Calculated properties

Task: estimate the LDA result for TiTaSi4 [P21/m] (remark: doubtful: it includes the strain energy of another functional's geometry).
Answer: ΔH_f -0.5 eV per atom

Q: What does rev-vdW-DF2 give for a neutral W-on-Se antisite in 2H-WSe2 [P63/mmc] (24-atom cell, Se-rich)?
A: The E_form is 7.4 eV.

Task: estimate the HSE06@PBE result for the (10-10) surface of KAlMo2O8 [P-3m1] (9.7 Å film).
Answer: ionization energy 7.5 eV

Task: estimate the HSE06 result for the (11-20) surface of Mg2AsCl [R3m] (8.7 Å film).
Answer: calculated electronic band gap 1.6 eV

Experimentally, AlN (P63mc) has a longitudinal speed of sound of 10.79 km/s (ceramic, average over several tests, plate impact tests) and a transverse speed of sound of 6.27 km/s (ceramic, density 3.23 g/cm3). Experimentally, AlN (wurtzite, P63mc) has a Debye temperature of 1150 K.
Q: What does PET-OMAD-S+D3(BJ) (machine-learned potential) give for B1 AlN?
A: The longitudinal wave velocity of the polycrystalline aggregate is 11.77 km/s, the transverse acoustic velocity v_T in polycrystalline form is 7.505 km/s and the Debye temperature from elastic constants is 1223 K.

Q: What does PBE give for a (100) film of NbSiAs (about 10 Å thick, with Ge for the outermost As)?
A: The work function φ is 4.5 eV.

Q: What does PET-OMAD-S (machine-learned potential) give for the C_Si^{0} defect (site 2 of 2) in TiSiC2 [P3m1] (32-atom cell, from the pure elements)?
A: The E_form is 4.3 eV.

Q: What does PBEsol give for the (11-20) surface of CoFe [R-3m] (7.5 Å film)?
A: The work function φ is 4.2 eV.

In the lab, CdTe (F-43m) shows a volume of 34.01 Å³/atom (diffraction).
Q: What does PBEsol give for zinc-blende CdTe?
A: The V/N is 34 Å^3/atom.

Q: What does PBE+D3(BJ) give for the Pb_Mg defect (next to 6 Cd and 6 Mg) in Mg2Cd [Cmcm] (1 in 24) (remark: doubtful: it includes the strain energy of another functional's geometry)?
A: The energy of substitution is 0.4 eV.

Q: What does r2SCAN give for HfMoO5 [Cm]?
A: The V/N is 14 Å^3/atom.

Q: What does PBE give for the V_Ge^{0} defect (next to 2 Ge and 2 Sn) in Si3Ge2Sn [Imm2] (30-atom cell, from the pure elements)?
A: The E_form is 1.5 eV.